crystal, space group, system, method, result, measured
SrPbHf2O6, Amm2, -, PBEsol, volume 13.8 Å³ per atom, -
GeSi2N4, P2_1/m, (001) plane strained biaxially by -1.5%, PBEsol, lattice constant a 7.626 Å; lattice constant b 2.920 Å; lattice constant c 7.813 Å; density 4.035 g/cm³; mean distance to the nearest neighbour 1.741 Å; shortest distance from Ge to its first shell of neighbours 1.808 Å, -
SnGe7S2Se6, Pm, -, rev-vdW-DF2, lattice constant a 4.355 Å; lattice constant b 3.886 Å; lattice constant c 22.12 Å; density 5.168 g/cm³; mean distance to the nearest neighbour 2.553 Å; β of the conventional cell 90.60 °, -
stannous oxide, Fm-3m, -, SevenNet-0 (machine-learned potential), volume 16.7 Å³ per atom, SnO (P4/nmm): volume 17.46 Å³/atom (diffraction)
CdI2-type platinum(IV) selenide, -, -2% [0001] uniaxial strain, rev-vdW-DF2, "density of states within about 0.2 eV of the Fermi level 0.226 states/eV per atom; mean Fermi velocity 4.279 10⁵ m/s; energy relative to the unstrained cell 0.900 meV/atom; uniaxial stress, positive in tension -0.689 GPa", -
calcium diiodide, P6_3mc, cell parameters taken from CdI2, PBE+D3(BJ), mean distance to the nearest neighbour 3.063 Å; mean distance from the Ca site to its 6 nearest neighbours 3.063 Å, -
Ga2Al3P5, I-4m2, -, PBE, lowest optical phonon at the zone centre (negative if imaginary) 87.36 cm⁻¹; mean electronic relative permittivity 9.072; long-wavelength refractive index (mean over directions) 3.012, -
B20 RhSn, -, -0.5% [110] uniaxial strain, rSCAN, calculated band gap 0.00 eV, -
TaW2N3, P-62c, (0001) plane strained biaxially by -1.2%, MACE-MPA-0 (machine-learned potential), volume 10.0 Å³ per atom, -
Mo3ReS4Se4, P3m1, at 2 GPa, PBE+D3(BJ), lattice constant a 3.176 Å; lattice constant c 24.25 Å; density 7.198 g/cm³; mean distance to the nearest neighbour 2.443 Å; shortest distance from Mo to its first shell of neighbours 2.394 Å; longest distance from Mo to its first shell of neighbours 2.512 Å, -
SnZrO3, Pm-3m, on the lattice of PbZrO3, r2SCAN, calculated band gap 2.10 eV, -
VNbS4, P-6m2, -, HSEsol, largest spin moment on one atom 1.112 μB, -
lithium nitrate, R-3c, -, PBE, lowest optical phonon at the zone centre (negative if imaginary) 132.2 cm⁻¹, -
CdZnSe2, R3m, cell parameters taken from CdZnS2, PBEsol, mean distance to the nearest neighbour 2.383 Å; mean distance from the Se site to its 4 nearest neighbours 2.429 Å, -
In2GaAlAs4, P-4m2, -, PBEsol, energy of formation -0.27 eV per atom, -
Hf2Zr3SiCN3, Imm2, -, PBEsol, energy of formation -1.32 eV per atom, -